First-principles data

Formula	Space group	Case	Method	Remark	v_L (polycrystal) [km/s]	Transverse wave speed c_T in a polycrystalline solid [km/s]	Debye temperature (elastic) [K]	experiment
RuTe2	Pa-3	-	GGA-PBE	-	4.972	2.968	346.5	-
rock-salt LaS	-	-	PET-OMat-S (machine-learned potential)	-	4.611	2.349	266.6	Debye temperature 276 K (NaCl type, calorimetric, from specific heat at helium temperatures)
InGaAlN3	Cc	-	MACE-MPA-0 (machine-learned potential)	-	7.031	3.922	559.9	-
ZrN	Fm-3m	cell parameters taken from InN	PET-MAD-S 1.6 (machine-learned potential)	-	7.226	4.231	600.3	unstrained ZrN (Fm-3m): Debye temperature 515 K (calorimetric, heat capacity)
CoGaAl	F-43m	-	SevenNet-l3i5 (machine-learned potential)	-	4.996	2.179	295.8	-
TiLi2Al	Fm-3m	-	PET-OMat-S (machine-learned potential)	-	6.504	3.977	531.6	-
Fe3PdN	Pm-3m	-	PET-OMat-S (machine-learned potential)	-	5.160	2.182	324.3	-
diamond cubic Si	-	under 3 GPa pressure	CHGNet 0.3.0 (machine-learned potential)	-	9.194	4.848	595.9	Si (Fd-3m) at ambient pressure: longitudinal speed of sound 9.04 km/s, transverse speed of sound 5.84 km/s (approximate, anisotropic), Debye temperature 625 K (approximate value)
MgZnGa4O8	F-43m	-	MACE-MPA-0 (machine-learned potential)	-	6.897	3.638	548.1	-
Al4PAs2Sb	Cm	-	GGA-PBEsol	-	5.755	3.227	372.5	-
L12 TiCo3	-	-	PET-OMat-S (machine-learned potential)	-	5.882	3.115	460.5	-
GaSb	F-43m	on the lattice of InSb	LAK	doubtful	3.601	2.443	236.6	unstrained GaSb (zincblende, F-43m): Debye temperature 274 K (200 K, calorimetric)
rock-salt SnS	Fm-3m	-	SevenNet-l3i5 (machine-learned potential)	-	4.176	2.094	239.2	SnS (Pnma): longitudinal speed of sound 3715 m/s (ultrasonic pulse echo), transverse speed of sound 1.701 km/s (ultrasonic pulse echo); SnS (phase not stated): Debye temperature 270 K (80 K)
rock-salt HfN	-	-	PET-MAD-S 1.6 (machine-learned potential)	-	5.426	3.076	449.6	Debye temperature 421 K (B1, calorimetric, computed per mole of metal atoms, not per mole of all atoms, low-temperature specific heat)
RhAl	Pm-3m	on the lattice of NiAl	MACE-MPA-0 (machine-learned potential)	-	7.930	4.317	626.2	-
cubic HfO2	Fm-3m	-	GGA-PBEsol	-	6.261	3.305	501.6	HfO2 (P21/c): Debye temperature 484 K (polycrystal, from elastic constants, from sonic-resonance elastic moduli)
CdCuGa4O8	F-43m	-	MACE-MPA-0 (machine-learned potential)	-	5.919	2.863	425.9	-
hexagonal close-packed Ir	-	-	GGA-PBEsol	-	5.168	2.673	368.3	Ir (Fm-3m): longitudinal speed of sound 5.38 km/s (298 K), transverse speed of sound 3.29 km/s (polycrystal); Ir (fcc, Fm-3m): Debye temperature 425 K (0 K)
NiZr	Pm-3m	-	PET-MAD-S 1.6 (machine-learned potential)	-	4.361	1.534	204.7	NiZr (CrB type, Cmcm): Debye temperature 270 K
body-centered tetragonal In	-	-	MACE-MPA-0 (machine-learned potential)	doubtful	2.186	0.683	77.04	longitudinal speed of sound 2.46 km/s (298 K), transverse speed of sound 0.91 km/s, Debye temperature 108 K (low-temperature value)
GeHfO4	F-43m	-	GGA-PBE	-	6.002	2.308	262.7	-
coloradoite (HgTe)	-	cell parameters taken from CdTe	GGA-PBE	doubtful	2.669	1.268	127.7	unstrained HgTe (F-43m): longitudinal speed of sound 2.76 km/s (298 K), Debye temperature 141.5 K
YCu2Er	Fm-3m	cell parameters taken from YCu2In	SevenNet-l3i5 (machine-learned potential)	-	4.285	1.905	242.6	-
PbTaO3	Pm-3m	-	MACE-MPA-0 (machine-learned potential)	-	4.982	2.403	335.9	-
Ni	Fm-3m	-	DFT-LDA	-	6.459	3.413	526.6	longitudinal speed of sound 5.6 km/s (approximate), transverse speed of sound 2990 m/s (polycrystal, unmagnetized), Debye temperature 450 K (fcc)
cuprite-type Ag2O	-	-	GGA-PBE	-	3.225	0.480	61.57	Debye temperature 90 K
L12 FePd3	Pm-3m	-	PET-OMat-S (machine-learned potential)	-	4.684	2.487	337.8	-
Al2Ni	Fm-3m	-	MACE-MPA-0 (machine-learned potential)	-	6.562	3.546	475.6	-
Heusler Ru2TiSn	-	cell parameters taken from Ru2FeSn	r²SCAN	-	6.561	3.599	486.6	-
YHg	Pm-3m	-	PET-OMAD-S (machine-learned potential)	-	3.241	1.651	189.5	-
L12 AgAu3	Pm-3m	-	EAM (force field)	-	3.395	1.366	179.8	-
ThRu2	Fd-3m	-	PET-OMat-S (machine-learned potential)	-	3.674	0.720	92.08	-